[HSE06@PBE] WMoS4 [Pm], sheet, 2 layers (remark: doubtful): conduction band minimum below the vacuum level = 3.76 eV
[HSE06@PBE] Cd2SnO4 (cadmium stannate), slab cut parallel to the (010) plane, approx. thickness 10 Å, Zn instead of the outermost Cd: conduction band minimum below the vacuum level = 5.57 eV
[HSE06@PBE] AlGaS3(010) surface [C2/m], d_slab = 5.4 Å (remark: doubtful: the cells may differ in a second way, such as a distortion that only some of them made, so their differences needn't come from the stated change): conduction band minimum below the vacuum level = 3.78 eV
[GGA-PBE] SnSiC2 [R3m], (11-20) surface, 10.0 Å film: conduction band minimum below the vacuum level = 4.58 eV
[optB86b-vdW] α-tin selenide [Pnma], isolated sheet, layer count 2: conduction band minimum below the vacuum level = 3.69 eV [experiment: SnSe (orthorhombic (GeS-type, Pnma)): electron affinity 4.03 eV ((100) face, photoemission plus optical absorption)]
[PBE+D3] GaInPSb(11-20) surface [R3m], d_slab = 6.4 Å: conduction band minimum below the vacuum level = 4.49 eV
[r2SCAN meta-GGA] SnGeSb4Te8 [Cm], isolated sheet, 1-layer (remark: doubtful): conduction band minimum below the vacuum level = 4.66 eV
[HSE06@PBE] beta-germanium nitride(0001) surface [P6_3/m], d_slab = 6.2 Å: conduction band minimum below the vacuum level = 4.92 eV
[PBE+D3(BJ)] α-hafnium nitride bromide, isolated sheet, 1-layer: conduction band minimum below the vacuum level = 3.96 eV
[GGA-PBEsol] SnGe3S4, isolated sheet (remark: doubtful): conduction band minimum below the vacuum level = 3.39 eV
[HSE06@PBE] SiSn(10-10) surface [P6_3mc], H-passivated thin film, t = 7.4 Å: conduction band minimum below the vacuum level = 3.38 eV
[HSE06@PBE] InTe [P63/mmc], sheet, 1 layer: conduction band minimum below the vacuum level = 3.58 eV
[PBE+D4] A-type lanthanum oxide(0001) surface, d_slab = 12.4 Å: conduction band minimum below the vacuum level = 1.53 eV [experiment: La2O3 (P-3m1): electron affinity 1.9 eV]
[PBE+D3(BJ)] Bi3SbTe6 [Cm], sheet, 1 layer: conduction band minimum below the vacuum level = 4.31 eV
[GGA-PBEsol] w-boron nitride(10-10) surface, d_slab = 4.4 Å: conduction band minimum below the vacuum level = 1.23 eV [experiment: BN (cubic, F-43m): electron affinity -0.3 eV]
[HSE06@PBE] zinc-blende magnesium telluride(110) surface, d_slab = 9.2 Å: conduction band minimum below the vacuum level = 3.03 eV
[PBE0@PBE] InNaTe2(101) surface [I4/mcm], d_slab = 5.4 Å: conduction band minimum below the vacuum level = 2.54 eV
[RPBE+D3(BJ)] Hg2SeTe(11-20) surface [P3m1], d_slab = 8.8 Å: conduction band minimum below the vacuum level = 3.95 eV
[RPBE] Zr4TeS3Se4, isolated sheet (remark: doubtful): conduction band minimum below the vacuum level = 5.06 eV
[PBE+D3(BJ)] InSbSeTe2 [R3m], isolated sheet, layer count 2 (remark: doubtful): conduction band minimum below the vacuum level = 4.23 eV
[GGA-PBEsol] Li2CaSiO4 (lithium calcium silicate) [I-42m], (100) slab, d_slab = 7.5 Å: conduction band minimum below the vacuum level = 3.21 eV
[PBE+D3(BJ)] wurtzite silicon carbide(11-20) surface, H-passivated thin film, t = 10.8 Å: conduction band minimum below the vacuum level = 2.19 eV
[HSE06@PBE] AlGa2P3(11-20) surface [P3m1], d_slab = 3.8 Å: conduction band minimum below the vacuum level = 3.46 eV
[GGA-PBEsol] wurtzite zinc telluride(11-20) surface, d_slab = 10.9 Å: conduction band minimum below the vacuum level = 3.55 eV [experiment: ZnTe (zincblende, F-43m): electron affinity 3.53 eV (300 K)]